First-principles data

In experiments on MnP4 (P-1), a = 5.861, b = 5.104, c = 5.836 Å (diffraction, on the paper's own axes) and the density is 4.065 g/cm³ (triclinic 2-layer (2L), 298 K, X-ray density). HSE06 hybrid DFT gives 2-MnP4 a lattice constant a of 5.070 Å, a lattice constant b of 5.782 Å, a lattice constant c of 5.813 Å, a density of 4.166 g/cm³, a mean distance to the nearest neighbour of 2.197 Å and a shortest distance from P to its first shell of neighbours of 2.171 Å.

MACE-MPA-0 (machine-learned potential) gives MgPt2Al (I4/mmm, No. 139) an elastic constant C44 of 80.88 GPa, a Poisson's ratio (Hill average) of 0.341, a longitudinal speed of sound in a polycrystal of 4.418 km/s, a transverse speed of sound in a polycrystal of 2.169 km/s and an elastic Debye temperature of 293.4 K.

r2SCAN meta-GGA predicts that 2H-YCuO2 (+3.6% shear strain between [11-20] and [1-100]) has a lowest optical phonon at the zone centre (negative if imaginary) of 38.25 cm⁻¹, a mean electronic relative permittivity of 4.641 and a long-wavelength refractive index (mean over directions) of 2.154.

MS0 predicts that LaMnRuP2 (I-4m2, No. 119) has a volume of 16 Å³ per atom.

PET-MAD-S 1.6 (machine-learned potential) predicts that Zn2AsBr (I-42d) has a bulk modulus of 41 GPa.

DFT (PBEsol) predicts that PtZn2 (P-3m1, No. 164) (remark: without LO-TO splitting) has a highest zone-center phonon of 208 cm⁻¹.

r2SCAN meta-GGA gives TaV2Si6 (C222, No. 21) a lowest optical phonon at the zone centre (negative if imaginary) of 139.2 cm⁻¹.

DFT (PBEsol) predicts that KSr2AsO (P4/mmm, No. 123) has an electron effective mass of 0.14 electron masses.

r2SCAN meta-GGA predicts that Be3N2 (P63/mmc) has a lowest optical phonon at the zone centre (negative if imaginary) of 247.8 cm⁻¹, a mean electronic relative permittivity of 4.494, a long-wavelength refractive index (mean over directions) of 2.120 and a birefringence (extraordinary less ordinary index) of 0.172.

BEEF-vdW predicts that Mg4AuAl (I422, No. 97) has a volume of 21 Å³ per atom.

Experiment gives SrAgBi (P63/mmc) a volume of 29.10 Å³/atom (diffraction). r2SCAN meta-GGA gives SrAgBi (P6_3mc, No. 186) a volume of 30 Å³ per atom.

PET-MAD-S 1.6 (machine-learned potential) gives In3GaP3As (Pm, No. 6) (at 2 GPa) (remark: without LO-TO splitting) a highest zone-center phonon of 355 cm⁻¹.

rVV10 predicts that ZrTi2Se6 (R-3, No. 148) has a formation energy of -1.1 eV per atom.

DFT (PBEsol) gives rhombohedral double perovskite Ba2BiTaO6 (+2% biaxial strain in the (10-10) plane) (remark: doubtful: two programs disagree under PBEsol) a static dielectric constant of 115.

r2SCAN meta-GGA gives BaSnN2 (P4/nmm, No. 129) a lowest optical phonon at the zone centre (negative if imaginary) of 82.65 cm⁻¹.

SevenNet-l3i5 (machine-learned potential) gives K2Na2ThS4 (C2/m, No. 12) a lowest optical phonon at the zone centre (negative if imaginary) of 71.30 cm⁻¹.